| Formula | Symmetry | System | Theory | Remark | Result | measured |
|---|---|---|---|---|---|---|
| SrCoF4 | I4/mcm | - | PBE+U | - | formation energy per atom -3.25 eV/atom | - |
| InN | F-43m | - | GGA-PBEsol | - | formation energy per atom 0.00 eV/atom | InN (P63mc): formation enthalpy = -17 kJ/mol, or -0.089 eV/atom (298 K, Barin thermochemical tables) |
| Sn | I4/mmm | - | r2SCAN meta-GGA | doubtful | G_Hill 19.97 GPa; aggregate Young's modulus Y (VRH) 51.22 GPa; second-order elastic constant C11 61.10 GPa; second-order elastic constant C12 28.67 GPa; second-order elastic constant C13 24.02 GPa; second-order elastic constant C33 78.84 GPa | Sn (I41/amd): Young's modulus = 54.3 GPa (polycrystal, 291 K, cast, static or longitudinal vibrations); Sn (β (tetragonal), I41/amd): shear modulus = 20.6 GPa |
| In2Al2AsSb3 | Pmm2 | +1.6% isotropic strain within the (100) plane | GGA-PBEsol | - | average volume per atom 30.8 A^3/atom | - |
| Y2ZrO5 | C2/c | +2.25% isotropic strain within the (001) plane | SCAN | - | theoretical smallest direct gap 4.847 eV | - |
| ScGe2GaTe5 | P3m1 | - | rev-vdW-DF2 | - | formation energy per atom -0.42 eV/atom | - |
| TiWCo4 | Pmma | - | GGA-PBEsol | - | crystal density 11.09 g cm⁻³; ⟨dNN⟩ 2.427 Å; lattice parameter a 4.621 Å; b-axis length 4.629 Å; c 6.545 Å; average nearest-neighbor distance at the 16-coordinate W site 2.735 Å | - |
| TaWSe4 | P-6m2 | - | PBE+D3(BJ) | - | lattice parameter a 3.353 Å; c 12.69 Å; crystal density 9.145 g cm⁻³; ⟨dNN⟩ 2.565 Å | W0.50Ta0.50Se2 (alloy, CdCl2 type, R-3m): density = 8.999 g/cm³ (powder, X-ray density) |
| SnSiO4 | Cmmm | +1.8% [100]/[001] shear strain | GGA-PBE | - | theoretical smallest direct gap 1.784 eV | - |
| AlN | - | under biaxial strain of +3% in the (0001) plane, other dimensions fixed | PBE0@PBE | - | theoretical smallest direct gap 5.530 eV | unstrained AlN (wurtzite, P63mc): band gap = 5.9 eV (300 K) |
| anatase-type ZrO2 | - | lattice fixed to that of SnO2 | HSE06@PBE | - | theoretical smallest direct gap 6.044 eV | unstrained ZrO2 (monoclinic, P21/c): smallest direct gap = 5.3 eV (electron energy loss spectroscopy) |
| In2GaYN4 | Pm | under 3 GPa | optB88-vdW | - | hole conductivity effective mass (directional harmonic mean) 2.012 m_0 | - |
| Li2HgSn | F-43m | - | AM05 | - | average volume per atom 19.1 A^3/atom | - |
| MnS | R-3m | - | r2SCAN meta-GGA | - | largest on-site spin moment 4.268 μB | MnS (α, Fm-3m): ordered moment = 5 μB (for Mn, 4.2 K) |
| AgCuSnBi | P3m1 | - | PET-OMat-S (machine-learned potential) | - | average volume per atom 23.2 A^3/atom | - |
| C | Fd-3m | - | r2SCAN meta-GGA | without LO-TO splitting | highest optical phonon frequency at Γ 1323 cm^-1 | highest zone-centre phonon = 1332 cm⁻¹ (diamond, single crystal, Raman) |
| ZnO | F-43m | +2% biaxial strain in the (111) plane | GGA-PBE | - | average volume per atom 12.6 A^3/atom | unstrained ZnO (P63mc): volume = 11.90 Å³/atom (298 K, diffraction) |
| GeSi2N4 | Pm | - | GGA-PBEsol | - | hole conductivity effective mass (directional harmonic mean) 1.155 m_0 | - |
| Bi-IV | - | +1% isotropic strain within the (100) plane | GGA-PBEsol | doubtful | strain-induced change in total energy 1.363 meV per atom | - |
| MnFePtPd | Cmmm | - | GGA-PBEsol | - | electronic density of states near the Fermi level (within about 0.2 eV) 0.979 states/eV per atom; degree of spin polarisation around EF -42.46 %; largest on-site spin moment 3.495 μB | - |
| Ti3CN2 | C2/m | -3% isotropic strain within the (001) plane | r2SCAN meta-GGA | - | electronic density of states near the Fermi level (within about 0.4 eV) 0.319 states/eV per atom | - |
| SiGe | C2/c | - | r2SCAN meta-GGA | doubtful | electron effective mass m* 0.26 m_0 | - |
| CaNa2ZrS4 | Pc | - | GGA-PBE | doubtful: it includes the strain energy of another functional's geometry | formation energy per atom -1.55 eV/atom | - |
| InP | - | -2% axial strain in the [111] direction | WC | - | hole conductivity effective mass (directional harmonic mean) 0.114 m_0 | unstrained InP (F-43m): hole mass = 0.4 m_e (averaged) |
| KSrHfBiO6 | F-43m | +2.25% biaxial strain in the (001) plane | GGA-PBEsol | doubtful | theoretical smallest direct gap 1.340 eV | - |
| Ge3N4 | P31c | - | PBE+D3(BJ) | - | theoretical smallest direct gap 2.381 eV | - |
| CdHgBr2I2 | P-4m2 | -1.5% isotropic strain within the (001) plane | PBE+D3(BJ) | doubtful | orientationally averaged electronic relative permittivity εr,∞ 5.001 | - |
| YGaN2 | I41/amd | - | GLLB-SC | - | theoretical smallest direct gap 3.385 eV | - |
| HfCl4 | P2/c | - | HSE06@PBE | - | theoretical smallest direct gap 5.500 eV | - |
| Zr5CuPb3 | P63/mcm | at 2 GPa | GGA-PBE | without LO-TO splitting | highest optical phonon frequency at Γ 230 cm^-1 | - |
| MgCdZnSe3 | P3m1 | - | PBE+D3 | doubtful | electronic density of states near the Fermi level (within about 0.2 eV) 0.061 states/eV per atom | - |
| Cd3B2Si3C2 | P-6m2 | - | PET-OMAD-S (machine-learned potential) | - | average volume per atom 14.2 A^3/atom | - |